At the r²SCAN+rVV10 level, a sheet of boron nitride (space group P-6m2) (1 layer) shows an ionization potential of 6.04 eV. According to PBE, MoAsF (space group R3m) has a calculated band gap of 1.08 eV. At the MACE-MPA-0 (machine-learned potential) level, scandium indium nitride (ScInN2) (space group P4/mmm) shows a bulk modulus of 181 GPa. According to r2SCAN, a (110) slab of iron cobalt boride (Fe3CoB2) (space group Fmm2) (7.2 Å film) (remark: doubtful: it includes the strain energy of another functional's geometry) has a surface energy of 2.63 J/m². According to RPBE, a (010) slab of yttrium scandium nitride (YSc2N3) (space group C2/m) (9.9 Å film) (remark: doubtful: it includes the strain energy of another functional's geometry) has a surface energy of 2.02 J/m². According to PBEsol, the (11-20) surface of Si3C (space group R3m) (8.2 Å film) has a density of states within about 0.2 eV of the Fermi level of 0.292 states/eV per atom. According to PBEsol, a (001) slab of platinum palladium telluride (PtPdTe4) (space group P2_1/c) (6.6 Å film) has an electron affinity of 4.63 eV. According to PET-OMAD-S (machine-learned potential), vanadium replacing Zr in zirconium oxide (Zr3O) (space group P6_322) (1 in 18) has a substitution energy of 1.26 eV. According to PBE, a (111) slab of Cu3Au-type La3In (11.7 Å film) has a mean distance to the nearest neighbour of 3.428 Å, a distance between the film's outermost nuclei of 8.756 Å and a shortest distance between two atoms of 3.402 Å. At the RPBE level, neutral V_Mg in magnesium zinc oxide (Mg3ZnO4) (space group Pm-3m) (32-atom cell, from the pure elements) (remark: doubtful: it includes the strain energy of another functional's geometry) shows a formation energy of 7.38 eV. At the GFN1-xTB (tight binding) level, Ge substituting for Si (site 2 of 2) in α-Si3N4 (space group P31c) (1 in 12) shows a calculated widest gap near the Fermi level of 4.070 eV and a calculated gap between filled and empty levels of 4.070 eV. In experiments on undoped Si3N4 (P31c), the optical gap is 5.6 eV (powder, diffuse reflectance edge). According to SevenNet-0 (machine-learned potential), BaSrRuSnO6 (space group I-4) has a formation energy of -1.96 eV per atom. According to PBE0@PBE, a (11-20) slab of Cd2SeTe (space group P3m1) (9.1 Å film) has a calculated smallest direct gap of 2.821 eV. At the r2SCAN level, N_O in Ca3SiO (space group Imma) (25% N) shows a calculated widest gap near the Fermi level of 0.213 eV and a calculated gap between filled and empty levels of 0.000 eV. As measured, undoped Ca3SiO (Imma) has a band gap of 0.87 eV (powder, diffuse reflectance). At the PBEsol level, fcc indium shows a volume of 25.3 Å³ per atom. In the lab, In (I4/mmm) shows a volume of 26.02 Å³/atom (diffraction). According to PBE, BaSrF2Cl2 (space group Imma) has a mean electron effective mass of 0.59 electron masses. According to HSE06@PBE, neutral Ge_Se (site 1 of 4) in Hg4SnGeSe8 (space group C2) (28-atom cell) (remark: doubtful: the step to a band edge, which was taken from another method's bands, may not hold here) has a calculated widest gap near the Fermi level of 0.824 eV and a calculated gap between filled and empty levels of 0.824 eV. According to PET-MAD-S 1.6 (machine-learned potential), indium gallium arsenide (InGa2As3) (space group I-4m2) has a volume of 24.6 Å³ per atom. According to PBE+D3, neutral V_Si in stishovite (silicon dioxide) (48-atom cell) (remark: doubtful: the moment doesn't fit the electron count, so bands are partly filled on this k-mesh) has a net spin moment of the cell of 3.323 μB and a largest spin moment on one atom of 0.458 μB. According to PBEsol, manganese aluminum (space group P4/mmm) has a volume of 12.8 Å³ per atom. According to LDA, a sheet of Sb4SeTe5 (space group C2/m) (1 layer) has an electron affinity of 4.40 eV. According to optB86b-vdW, the (11-20) surface of delta′-NbN (space group P63/mmc) (8.9 Å film) has a calculated band gap of 0.00 eV. In experiments on bulk NbN (phase not stated), the band gap is 0 eV (a metal, no gap). According to optB86b-vdW, a (001) slab of B20 cobalt monosilicide (11.1 Å film) has a work function of 4.71 eV. In the lab, CoSi (P213) shows a work function of 4.87 eV (polycrystal). According to PBE, the (010) surface of CoNiGeSi (space group Pmn21) (15.9 Å film) has a surface energy of 2.06 J/m².